First-principles data

Q: What does vdW-DF3-opt1 give for RbIn$_{3}$I$_{4}$ (Cmmm) (remark: doubtful)?
A: The orientationally averaged effective hole mass (harmonic average) is 0.243 m_e.

Q: What does r²SCAN give for NaAg$_{2}$AlBr$_{6}$ (Fm$\bar{3}$m) (remark: doubtful)?
A: The orientationally averaged effective hole mass (harmonic average) is 1.176 m_e.

Q: What does DFT-LDA give for Li$_{4}$OBr$_{2}$ (I4/mmm) (biaxial ε$_{∥}$ = +2%, (110) plane) (remark: doubtful)?
A: The orientationally averaged effective hole mass (harmonic average) is 2.081 m_e.

Task: estimate the GGA-PBEsol result for orthorhombic distrontium silicide (remark: doubtful: the gap is so narrow that the bands may be inverted).
Answer: orientationally averaged effective hole mass (harmonic average) 0.178 m_e

Task: estimate the r²SCAN result for TaNbO$_{5}$ (Pm) (remark: doubtful).
Answer: orientationally averaged effective hole mass (harmonic average) 2.126 m_e

Task: estimate the HSE06+D3 result for carbon dioxide (CO$_{2}$) (Pbcn) (remark: doubtful).
Answer: orientationally averaged effective hole mass (harmonic average) 3.486 m_e

Q: What does MS-PBEl give for WSe2 (P-6m2) (at 0.5 GPa)?
A: The orientationally averaged effective hole mass (harmonic average) is 0.961 m_e.
Experiment gives WSe2 (2H (Bernal-stacked) bilayer, P63/mmc) a hole mass of 0.38 m_e (few layers, 2 layers, scanning SET compressibility).

Task: estimate the r2SCAN+D3(BJ) result for C$_{2}$H$_{7}$N$_{3}$S$_{2}$ (P$\bar{1}$) (1 GPa) (remark: doubtful).
Answer: orientationally averaged effective hole mass (harmonic average) 4.139 m_e

Task: estimate the r2SCAN+rVV10 result for trigonal CdGeIn2O5 (P3m1) (with the lattice vectors of CdGeGa2O5) (remark: doubtful).
Answer: orientationally averaged effective hole mass (harmonic average) 1.310 m_e

Task: estimate the HSE result for Al$_{3}$N$_{2}$P (Cmc2$_{1}$) (at the lattice parameters of Ga$_{3}$N$_{2}$P) (remark: doubtful).
Answer: orientationally averaged effective hole mass (harmonic average) 2.084 m_e

Q: What does DFT-LDA give for caesium bromide (CsBr) (Pm$\bar{3}$m) (at the lattice parameters of TlBr)?
A: The orientationally averaged effective hole mass (harmonic average) is 0.644 m_e.

Task: estimate the DFT-LDA result for C2H6N4Se2 (P21/c) (at 3 GPa).
Answer: orientationally averaged effective hole mass (harmonic average) 1.208 m_e

Q: What does r²SCAN give for Zn$_{4}$InAlO$_{7}$ (P6$_{3}$/mmc) (uniaxial strain ε = -2.4% along [1$\bar{1}$00])?
A: The orientationally averaged effective hole mass (harmonic average) is 1.350 m_e, the strain-induced change in total energy is 3.148 meV per atom and the uniaxial stress (tension positive) is -3.541 GPa.

Task: estimate the HSE result for Ca2AlTaO6 (Fm-3m) (on the lattice of Sr2AlTaO6) (remark: doubtful).
Answer: orientationally averaged effective hole mass (harmonic average) 1.133 m_e

Task: estimate the r²SCAN result for BaSrAgBi (F$\bar{4}$3m) (remark: doubtful: the gap is so narrow that the bands may be inverted).
Answer: orientationally averaged effective hole mass (harmonic average) 0.184 m_e

Task: estimate the r²SCAN result for CsMg$_{3}$CdP$_{3}$ (Pmm2).
Answer: orientationally averaged effective hole mass (harmonic average) 1.344 m_e, VRH shear modulus G 21.30 GPa, VRH Young's modulus 52.61 GPa, Poisson's ratio (Voigt–Reuss–Hill average) 0.235 and isotropic aggregate V$_{P}$ 4.278 km/s

Task: estimate the r2SCAN+D3(BJ) result for C12H4F4Cl2O2 (P-1).
Answer: orientationally averaged effective hole mass (harmonic average) 2.222 m_e

Q: What does r²SCAN give for cadmium(II) selenide (CdSe) (R3m)?
A: The orientationally averaged effective hole mass (harmonic average) is 0.242 m_e.
In the lab, CdSe (P63mc) shows a hole mass of 0.6 m_e.

Q: What does rMGGAC give for SbTaO$_{4}$ (Cmc2$_{1}$)?
A: The orientationally averaged effective hole mass (harmonic average) is 2.356 m_e.

Task: estimate the GGA-PBEsol result for KLiNb2S6 (R3) (+3% biaxial strain in the (10-10) plane, other dimensions held).
Answer: orientationally averaged effective hole mass (harmonic average) 0.706 m_e, strain-induced change in total energy 6.818 meV per atom and mean in-plane stress σ$_{∥}$ (positive = tensile) 1.448 GPa

Q: What does rVV10 give for C$_{2}$H$_{8}$N$_{2}$ (P2$_{1}$/c) (remark: doubtful)?
A: The orientationally averaged effective hole mass (harmonic average) is 1.560 m_e.

Task: estimate the r²SCAN result for K2Ge2F4ICl (Pm) (remark: doubtful).
Answer: orientationally averaged effective hole mass (harmonic average) 1.794 m_e

Q: What does r²SCAN give for LiNb13O33 (C2/m) (+0.75% shear strain between [100] and [010]) (remark: doubtful: the cells may differ in a second way, such as a distortion that only some of them made, so their differences needn't come from the stated change)?
A: The orientationally averaged effective hole mass (harmonic average) is 7.738 m_e and the strain-induced change in total energy is -0.002 meV per atom.

Task: estimate the PBEsol+D3(BJ) result for Ca$_{2}$Al$_{2}$S$_{5}$ (P$\bar{3}$m1).
Answer: orientationally averaged effective hole mass (harmonic average) 0.688 m_e